[PBEsol] Cu2InScO4 in C2/m: avg. NN distance at the Sc site (6 neighbors) = 2.118 angstrom
[PBEsol] In2GaP2As in P3m1: G_H = 34.92 GPa, isotropic Young's modulus in the Voigt–Reuss–Hill (VRH) scheme = 89.24 GPa, elastic constant C11 = 119.4 GPa, elastic constant C12 = 43.20 GPa, elastic constant C13 = 36.39 GPa
[PBEsol] In₅GaTe₂Se₄, ultrathin sheet, -3% in-plane biaxial strain: calculated E_g (direct) = 1.038 eV
[PBE] rutile vanadium dioxide, relaxed from P21/c: E_f = -2.4 eV per atom; vs experiment: formation enthalpy = -713 kJ/mol (tetragonal)
[GLLB-SC] GeBi₃SbTe₇ in P3m1: electron effective mass m* = 0.14 mₑ
[PET-OMAD-S (machine-learned potential)] α-silicon nitride: average volume per atom = 11 Å^3/atom; vs experiment: volume = 10.49 Å³/atom (diffraction)
[r2SCAN] dititanium carbide in Fd-3m, (001)-plane biaxial strain: +3%: near-Fermi-level density of states (DOS, window half-width ≈ 0.4 eV) = 0.532 states/eV per atom, E_strain = 12.92 meV atom⁻¹, average in-plane stress (tensile positive) = 5.141 GPa
[rSCAN] VReS3Se in P3m1: calculated band gap E_g = 0.0 eV
[PBE+U] Eu2Ag5Al5 in Pmmm: E_f = -0.3 eV per atom
[WC] lithium sulfide in P6₃/mmc: bulk elastic modulus = 46 GPa; vs experiment: Li2S (Fm-3m): bulk modulus = 41 GPa
[SevenNet-l3i5 (machine-learned potential)] Sr₂HfSnO₆ in P4/m: lowest zone-center optical phonon frequency (negative if imaginary) = 50.56 cm^-1
[PBEsol] CsCl-type nickel monoaluminide, (111)-plane biaxial strain: -1.6%: lowest zone-center optical phonon frequency (negative if imaginary) = 294.4 cm^-1
[PBE] Ni₂TaSi in P4mm: lowest zone-center optical phonon frequency (negative if imaginary) = 122.0 cm^-1
[PBE] InCuGa₂O₄ in P-6m2: G_H = 63.47 GPa, isotropic Young's modulus in the Voigt–Reuss–Hill (VRH) scheme = 164.8 GPa, elastic constant C11 = 227.0 GPa, elastic constant C12 = 80.19 GPa, elastic constant C13 = 63.40 GPa, elastic constant C33 = 376.4 GPa
[PBE] TlInSeTe in Ima2 (remark: doubtful: it includes the strain energy of another functional's geometry): E_f = -0.4 eV per atom
[WC] CsRbSnCl₆ in F-43m (remark: doubtful: it includes the strain energy of another functional's geometry): E_f = -1.6 eV per atom